DFT results

We ran PET-MAD-S 1.6+D3(BJ) (machine-learned potential) on gallium nitride and found that its compression modulus is 193 GPa. As measured, it has a bulk modulus of 210 GPa (hexagonal, Voigt average of measured single-crystal stiffnesses). We ran GGA-PBEsol on yttrium niobate (space group P2_1) and found that its compression modulus is 147 GPa. When CaH2O2 (space group P-3m1) is calculated with LDA, the compression modulus is 51 GPa. As measured, CaH2O2 (P-3m1) has a bulk modulus of 32.4 GPa (trigonal portlandite (brucite group), single crystal, Brillouin spectroscopy). We ran MACE-MPA-0 (machine-learned potential) on Nb6InSn (space group Pm-3) and found that its compression modulus is 122 GPa. When Ti (space group Fm-3m) is calculated with vdW-DF, the compression modulus is 105 GPa. Experiment gives Ti (P63/mmc) a bulk modulus of 107.7 GPa (293 K). We ran PET-OMAD-S (machine-learned potential) on CdPbTi2 (space group Pmmm) and found that its compression modulus is 95 GPa. We ran PBEsol+D3 on ordered CdTe0.25Se0.75 (space group P-43m) (constrained to the Hg4TeSe3 lattice) and found that its compression modulus is 50 GPa. We ran MACE-MPA-0+D3(BJ) (machine-learned potential) on Hg3S2Se (space group C2) and found that its compression modulus is 26 GPa. When rocksalt tin arsenide (space group Fm-3m) is calculated with PET-OMat-S (machine-learned potential), the compression modulus is 66 GPa. We ran GGA-PBEsol on rock-salt SiC (space group Fm-3m) and found that its compression modulus is 258 GPa. As measured, SiC (β (3C), F-43m) has a bulk modulus of 225 GPa (298 K, from elastic constants). When ordered Hf0.5Ti0.5S2 (space group P2_1/m) is calculated with MACE-MPA-0 (machine-learned potential), the compression modulus is 73 GPa. We ran CHGNet 0.3.0 (machine-learned potential) on CuAu-ordered Ga0.5Al0.5As (space group P-4m2) and found that its compression modulus is 52 GPa. We ran PET-OMAD-S (machine-learned potential) on In3Lu2Sn3 (space group Pmm2) and found that its compression modulus is 62 GPa. When tin monosulfide (space group Fm-3m) (constrained to the PbS lattice) is calculated with LDA, the compression modulus is 48 GPa. Experiment gives unstrained SnS (alpha) a bulk modulus of 36.6 GPa. We ran PET-OMat-S (machine-learned potential) on tin nitride (space group P31c) and found that its compression modulus is 106 GPa. In experiments on Sn3N4 (Fd-3m), the bulk modulus is 158 GPa (powder, high-pressure X-ray diffraction in argon). When hcp aluminum (space group P6_3/mmc) (hcp (A3) input geometry) is calculated with EAM (force field), the compression modulus is 66 GPa. Experimentally, Al (Fm-3m) has a bulk modulus of 72.2 GPa (300 K). We ran PET-OMat-S (machine-learned potential) on Ge2PtZr (space group Pmc2_1) and found that its compression modulus is 118 GPa. When B2 AuMn is calculated with GGA-PBEsol (remark: not the ground state), the compression modulus is 134 GPa. When As2Ga3P (space group P3m1) is calculated with GFN1-xTB (tight binding), the compression modulus is 61 GPa. When Al2InN4Y (space group P-42m) is calculated with GGA-PBEsol, the compression modulus is 156 GPa. We ran rigid-ion Morse (force field) on BaFe2SnO6 (space group R3) and found that its compression modulus is 148 GPa. When Cu2NiPt (space group R3m) is calculated with MACE-MPA-0 (machine-learned potential), the compression modulus is 177 GPa. We ran MACE-MPA-0 (machine-learned potential) on V3AgZn8 (space group P4/mmm) and found that its compression modulus is 115 GPa. We ran MACE-MPA-0 (machine-learned potential) on Cu3RuTi2W2 (space group I4mm) and found that its compression modulus is 193 GPa.